Computed values

Nb3GaC [Cmcm] was studied in r2SCAN, where its magnetic moment equals 0.00 μB per atom.
K2Au3 [Immm] was studied in r2SCAN, where its magnetic moment equals 0.00 μB per atom.
Within r2SCAN, MgInF5 [C2/c] is found to have a volume of 14.2 Å³ per atom.
Ca4ZnSe5 [R3m] was studied in r²SCAN+rVV10, where its magnetic moment equals 0.00 μB per atom.
CuCd2AlS4 [I-4] was studied in the study of doping limits (r²SCAN, against HSE06's band edges), where its p-type doping limit above the valence-band top equals 0.46 eV and its n-type doping limit below the conduction-band bottom equals 0.328 eV.
Ba2CoO4 [Pnma] was studied in r2SCAN, where its elongation of the equilibrium shape equals 1.02, its flatness of the equilibrium shape equals 1.16, its share of the equilibrium shape on its main form of face equals 24 %, its mean surface energy of the equilibrium shape equals 0.71 J/m², its formation energy of a 5 nm particle equals -2.196 eV per atom and its sphericity of the equilibrium shape equals 0.923.
Sc2AsSe [P6_3/mmc] was studied in PBEsol, where its density equals 5.08 g/cm³, its energy above competing phases equals -12 meV/atom and its states at Fermi level equals 0.52 per eV per atom.
Within HSE06, MgSc2Te4 [C2/m] is found to have a formation energy of -1.33 eV per atom.
Ni in an interstitial position in Cd2ZnSe3 [Imm2] was studied in the study of a defect in DD-RSH-CAM (with r²SCAN+rVV10's lattice and size correction), where its defect's deepest level by DD-RSH-CAM, from the nearer band edge equals 0.81 eV.
Within r²SCAN+rVV10, InOBr [Pmmn] is found to have a computed band gap of 2.68 eV.
Sr3Ge2B6O16 [P-1] was studied in r2SCAN, where its volume equals 10.9 Å³ per atom. Experiment gives it a volume of 10.87 Å³/atom (293 K, diffraction).
Within G₀W₀@r²SCAN (with r²SCAN's spin-orbit coupling added), AgCdGaTe3 [Cm] is found to have a computed least direct gap by G0W0 with spin-orbit coupling of 0.73 eV and a computed excess of the least direct gap over the band gap by G0W0 with spin-orbit coupling of 0.00 eV.
CaFe2I8 [P-3m1] was studied in r2SCAN, where its formation energy equals -0.73 eV per atom.
Within r2SCAN, the (10-1) facet of monoclinic Ag2CO3 is found to have an ionization energy of 4.92 eV.
K2Si4O9 [P-1] was studied in HSE06, where its computed band gap equals 6.19 eV.
Within HSE06, Zr8Mo15O60(SeO4) [Cm] is found to have a computed band gap of 4.57 eV.